DFT results

Crystal & Symmetry & Case & Method & Remark & Result & experiment \\
\hline
barium zinc oxide (BaZnO$_{2}$) & P3$_{1}$21, #152 & under uniaxial strain of +2% in the [0001] direction & rigid-ion Morse (force field) & - & V/N 17.2 Å3/atom & unstrained BaZnO2 (P3121): volume = 17.00 Å³/atom (diffraction) \\
GeSbF5 & P1 & - & DFT-HSE06 & - & theoretical energy band gap 5.58 eV & - \\
Sn$_{3}$Ge$_{2}$Si$_{7}$ & P3m1, #156 & under biaxial strain of -1% in the (11$\bar{2}$0) plane & DFT-r2SCAN & - & strain energy per atom 2.544 meV atom⁻¹; average in-plane stress (tensile positive) -1.716 GPa & - \\
BaBe$_{2}$NiB$_{2}$O$_{6}$F$_{2}$ & P$\bar{3}$, #147 & - & PBEsol+U & - & net magnetic moment μ 0.14 μB per atom & - \\
Mn$_{4}$C$_{3}$O & R$\bar{3}$m, #166 & - & DFT-r2SCAN & - & D$_{calc}$ 6.174 g/cm3; avg. NN distance r$_{NN}$ 2.045 Å; unit cell dimension a 2.945 Å; lattice constant c 29.21 Å; mean distance between the manganese site and the 6 closest atoms 2.093 Å & - \\
HgZn5Se2Te4 & P3m1 & - & DFT-PBEsol & - & ΔH$_{f}$ -0.40 eV per atom & - \\
tungsten gallium phosphide (WGaP) & C2, #5 & under biaxial strain of +1.5% in the (001) plane & MACE-MPA-0 (machine-learned potential) & - & V/N 14.6 Å3/atom & - \\
Mg-Y compound Mg$_{2}$Y$_{3}$ & P4/mmm, #123 & P = 1.5 GPa & optPBE-vdW & - & density of states within about 0.2 eV of the Fermi energy 1.303 states/eV per atom & - \\
CsO$_{3}$Cl & R3m, #160 & - & DFT (LDA) & - & V/N 17.4 Å3/atom & volume = 19.67 Å³/atom (298 K, diffraction) \\
Sr$_{2}$Rh$_{2}$GeSi & P4mm, #99 & -3% equibiaxial strain in (001), other strain components zero & DFT-PBEsol & doubtful & strain energy per atom 24.39 meV atom⁻¹ & - \\
Ag-Cd-Sn compound Ag$_{2}$Cd$_{3}$Sn & C2/m, #12 & - & DFT-r2SCAN & - & mean distance between the cadmium site and the 12 closest atoms 3.086 Å & - \\
SOCl$_{2}$ & P2$_{1}$/m, #11 & - & PBEsol+D3 & - & harmonic mean of the directional hole effective masses 2.744 m₀ & - \\
SrGe$_{2}$I$_{6}$ & C2/m, #12 & under biaxial strain of +1% in the (001) plane & rev-vdW-DF2 & - & m$_{e}$* 0.49 m₀ & - \\
As$_{4}$GeS$_{8}$ & F$\bar{4}$3m, #216 & P = 4.5 GPa & PBEsol+D3 & - & V/N 19.8 Å3/atom & - \\
lead mercury sulfide (PbHgS$_{2}$) & P3m1, #156 & P = 2 GPa & DFT-r2SCAN & - & theoretical energy band gap 1.04 eV & - \\
Ba$_{2}$Cr$_{4}$As$_{4}$N & Pmmm, #47 & collinear AFM, moments changing sign from one (100) plane to the next & DFT-PBEsol & - & V/N 19.1 Å3/atom & - \\
Mg2BeCd3S6 & P3m1 & - & PET-OMat-S (machine-learned potential) & - & elastic constant C$_{44}$ 16.50 GPa; Poisson's ratio from the Hill-averaged bulk and shear moduli 0.372; longitudinal wave velocity of the polycrystalline aggregate 4.692 km/s; transverse acoustic velocity v$_{T}$ in polycrystalline form 2.116 km/s; θ$_{D}$ from elastic constants 249.1 K & - \\
tetragonal ordered HgS0.25Se0.25Te0.5 & I-4, no. 82 & - & Stillinger-Weber (force field) & - & V/N 29.9 Å3/atom & - \\
ordered In$_{0.8}$Ga$_{0.2}$N & I4/m, #87 & - & DFT-HSE06 & - & theoretical energy band gap 1.27 eV & In0.8Ga0.2N (alloy, P63mc): band gap = 0.98 eV (film, 10 K, photoluminescence) \\
Mg-Au-Sn compound MgAuSn$_{2}$ & Cmcm, #63 & - & HSEsol & - & density of states within about 0.2 eV of the Fermi energy 0.322 states/eV per atom & - \\
Al$_{4}$NPAs$_{2}$ & P$\bar{4}$m2, #115 & - & MACE-MPA-0 (machine-learned potential) & doubtful: it relaxed to a cell whose proportions differ from the given one's by over 8% & V/N 18.8 Å3/atom & - \\
Hf-Fe-Ir compound Hf$_{4}$Fe$_{3}$Ir & P4/mmm, #123 & - & DFT (LDA) & - & net magnetic moment μ 0.09 μB per atom & - \\
CaPbTl2Se2Br2 & R3m & +3.6% shear strain between [0001] and [11-20] & rev-vdW-DF2 & - & harmonic mean of the directional hole effective masses 0.378 m₀; strain energy per atom 1.590 meV atom⁻¹; shear stress component 0.437 GPa & - \\
TaNb2Ni2Al7 & Cm & +3% uniaxial strain along [010] & PET-OMat-S (machine-learned potential) & - & strain energy per atom 10.29 meV atom⁻¹; uniaxial tensile stress (negative in compression) 6.838 GPa & - \\
Au-Ag-In compound Au$_{7}$Ag$_{2}$In$_{2}$ & C2/m, #12 & uniaxially strained by +1% along [001], zero transverse strain & MACE-MPA-0 (machine-learned potential) & - & strain energy per atom 0.713 meV atom⁻¹; uniaxial tensile stress (negative in compression) 1.127 GPa & - \\
NaYSSe & R3m, #160 & - & PBE0 & - & theoretical energy band gap 3.59 eV & - \\
Na$_{3}$AsS$_{4}$ & I$\bar{4}$3m, #217 & - & DFT-PBEsol & - & theoretical direct band gap 1.396 eV & - \\
SrPbPCl & Pmm2, #25 & - & DFT (LDA) & doubtful & m$_{e}$* 0.73 m₀ & - \\
Cd$_{6}$Zn$_{4}$Se$_{2}$TeS$_{7}$ & Pm, #6 & - & B3LYP & - & theoretical energy band gap 1.40 eV & - \\
Sr2Sb3AsP2 & P1 & - & DFT-HSE06 & - & theoretical direct band gap 0.856 eV & - \\
Pt4PdNi & Cmmm & - & SOGGA & - & theoretical energy band gap 0.00 eV & - \\
Fe-Al-Sn compound FeAlSn & I4mm, #107 & - & WC & - & density of states within about 0.2 eV of the Fermi energy 0.206 states/eV per atom; average Fermi velocity 5.617 10⁵ m/s; spin polarization near E$_{F}$ 79.37 %; largest single-site spin moment (m$_{max}$) 1.181 μ_B & - \\